First-principles data

IrSnSe4 (C2/m), -0.8% biaxial strain in the (100) plane; optB86b-vdW; DOS near E_F (about ±0.2 eV): 0.654 states/eV per atom
CdAlNO (Pmc2₁); MACE-MPA-0 (machine-learned potential); formation enthalpy: -1.36 eV atom⁻¹
ScAlSe₂O₆F₂ (Pm); r2SCAN meta-GGA; lowest optical phonon frequency at Γ (imaginary shown as negative): -77.84 cm^-1; mean electronic dielectric constant ε_∞: 3.159; orientationally averaged refractive index in the long-wavelength limit: 1.777
MgRh₅ (P6̄2m), -1% biaxial strain in the (0001) plane; N12; DOS near E_F (about ±0.2 eV): 1.283 states/eV per atom; strain energy: 3.818 meV/atom; avg. in-plane stress (+ = tension): -4.163 GPa
BaSrCdAs₂ (Cmc2₁); mBJ; theoretical E_g: 1.35 eV
AlN (P4₂/mnm), +3% uniaxial strain along [110]; PBEsol+D3(BJ); theoretical E_g: 3.81 eV [measured: unstrained AlN (wurtzite, P63mc): band gap = 6.02 eV (298 K)]
Ta₂CN (P3m1), -3% biaxial strain in the (0001) plane; r2SCAN meta-GGA; strain component in the direction normal to (0001): 2.622 %
In5Al2As5Bi2 (R3m); PET-MAD-S 1.6 (machine-learned potential); formation enthalpy: -0.29 eV atom⁻¹
Ba₂Nb₂O₇ (C2/m), at 8 GPa; DFT (PBEsol); mean atomic volume: 14.6 A^3/atom
CdSiN₂ (I4̄2d), at 4 GPa; HSE06 hybrid DFT; theoretical E_g: 3.20 eV
tetragonal perovskite BaTiO₃, -0.8% biaxial strain in the (110) plane; SOGGA; mean atomic volume: 12.4 A^3/atom [measured: unstrained BaTiO3 (P4mm): volume = 12.86 Å³/atom (diffraction)]
Mg₂SnS₃O (Cm); HSE06 hybrid DFT; minimum first-shell distance around Sn: 2.183 Å; longest Sn–neighbour distance in the first coordination sphere: 2.183 Å
GeSi₆C (P3m1); DFT (PBEsol); DOS near E_F (about ±0.2 eV): 0.121 states/eV per atom
Ta₂ZrC₃ (P4/nmm); BEEF-vdW; formation enthalpy: -0.73 eV atom⁻¹
cubic ReO3 (Pm-3m), +1.5% uniaxial strain along [111]; DFT (PBEsol); DOS near E_F (about ±0.2 eV): 0.220 states/eV per atom; average Fermi velocity: 8.687 10⁵ m/s; ħω_p (directional average): 5.794 eV; in-plane Drude plasma frequency: 5.757 eV; unscreened plasma frequency along c: 5.867 eV; bulk resistivity × MFP, directional mean: 13.04 10⁻¹⁶ Ω m² [measured: ReO3 (Pm-3m): plasma energy = 5.5 eV (by Drude analysis of optical data, on a bulk sample); unstrained ReO3 (Pm-3m): plasma energy = 5.5 eV]
Rb₃PSe₄ (I4̄3m); BEEF-vdW; electron effective mass m*: 0.41 mₑ